Calculated properties

HSE06 hybrid DFT predicts that a Mg dopant on a Si site (Mg_Si) in pyrite-type SiN2 (1 in every 16 substituted) has a calculated maximum bandgap in the neighbourhood of the Fermi energy of 6.099 eV and a calculated energy of the lowest unoccupied state relative to the highest occupied state of 0.000 eV.
In the lab, undoped GeO2 (hexagonal, quartz type, P3121) shows a band gap of 6.6 eV. HISS gives a Se dopant on an O site (Se_O) in alpha-quartz GeO2 (P3121, trigonal) (4.17% Se substitution) a calculated maximum bandgap in the neighbourhood of the Fermi energy of 4.390 eV and a calculated energy of the lowest unoccupied state relative to the highest occupied state of 4.390 eV.
HISS predicts that a sheet of WMo4S4Se6 has a calculated maximum bandgap in the neighbourhood of the Fermi energy of 1.978 eV and a calculated energy of the lowest unoccupied state relative to the highest occupied state of 1.978 eV.
In experiments on undoped Sn2CsBr5 (I4/mcm), the optical gap is 3.3 eV (powder, diffuse reflectance). r2SCAN0 predicts that a neutral Sn monovacancy (V_Sn) in orthorhombic Sn2CsBr5 (Fmmm, orthorhombic) (periodic cell with 32 atoms) (remark: doubtful) has a calculated maximum bandgap in the neighbourhood of the Fermi energy of 2.623 eV.